Calculated properties

Formula	Symmetry	System	Functional	Remark	Theoretical maximum bandgap in the neighbourhood of the Fermi energy [eV]	experimental value
ordered Al0.75Ga0.25N	P3m1, No. 156	neutral V_N (site 4 of 4), cell size N_atoms = 32	PBEsol	doubtful	2.393	Al0.75Ga0.25N (alloy, wurtzite, P63mc): band gap 5.25 eV (film, 300 K, deep-UV photoluminescence)